First-principles data

formula  space group  system  method  remark  result  expt.
GeInSbTe4  -  2D sheet  PBE  -  Fermi-level density of states 0.346 states/eV per atom; in-plane ⟨Y_2D⟩ 56.99 N/m  -
orthorhombic NbTa3O10  Pmm2  biaxial ε_∥ = +0.5%, (001) plane  PBE  -  unit-cell edge length a 3.877 angstrom; lattice parameter b 7.458 angstrom; lattice parameter c 6.215 angstrom; mass per unit volume 7.354 g/cc; avg. NN distance r_NN 1.945 angstrom; smallest first-neighbour distance of tantalum 1.928 angstrom  -
trigonal PtHfS2Se2  P3m1  uniaxial strain ε = -1% along [1-100]  r²SCAN+D3(BJ)  doubtful: the result may have an error that comes from the set-up or the analysis  effective mass of electrons 0.56 m₀  -
K2Te3  Pnma  +2.4% shear strain between [010] and [001]  PBEsol  -  avg. NN distance r_NN 3.096 angstrom; smallest first-neighbour distance of potassium 3.459 angstrom; longest K bond length in the first coordination shell 3.945 angstrom  -
hexagonal GdCl3  P63/m  -  r2SCAN  -  net magnetic moment μ 1.75 Bohr magnetons per atom  saturation moment per atom 1.75 μB
tetragonal Al3As2Sb  I-4m2  uniaxial strain ∥ [001]: +1.5%, transverse dimensions constant  HSE06@PBE  -  calculated band gap 1.79 eV  -
trigonal SnCdCu2O4  P-3m1  at 5 GPa  MACE-MPA-0 (machine-learned potential)  -  mean atomic volume 14.3 Å³/atom  -
gamma-MgH2  Pbcn  -  vdW-DF-cx  -  mean atomic volume 10.2 Å³/atom  MgH2 (P42/mnm): volume 10.27 Å³/atom (diffraction)
wurtzite SiGe  P63mc  -  GFN1-xTB (tight binding)  -  calculated direct band gap 1.050 eV  -
orthorhombic Hf3ZrO8  Cmmm  -  MACE-MPA-0 (machine-learned potential)  -  mean atomic volume 12.9 Å³/atom  -
zinc-blende InAs  F-43m  +5.4% shear strain between [001] and [110]  LDA  -  avg. NN distance r_NN 2.591 angstrom; smallest first-neighbour distance of arsenic 2.591 angstrom; longest As bond length in the first coordination shell 2.632 angstrom  -
tetragonal ZrHfN2  P4/mmm  in the unit cell of HfZrC2  PBE  -  avg. NN distance r_NN 2.338 angstrom; mean N-site bond distance (CN = 6) 2.339 angstrom  -
ReWS4  Pm  +3% uniaxial strain along [100], other dimensions held  PBE+D3(BJ)  -  avg. NN distance r_NN 2.396 angstrom; smallest first-neighbour distance of rhenium 2.382 angstrom; longest Re bond length in the first coordination shell 2.412 angstrom  -
cubic NbP  F-43m  -  revPBE  -  mean atomic volume 22.0 Å³/atom  -
SnSc2Te4  R-3m  on the lattice of GeSc2Te4  rev-vdW-DF2  doubtful: the gap is so narrow that the bands may be inverted  effective mass of electrons 0.98 m₀  -
monoclinic TaVSi4  C2/m  -  SCAN  doubtful: it includes the strain energy of another functional's geometry  formation enthalpy -0.33 eV per atom  -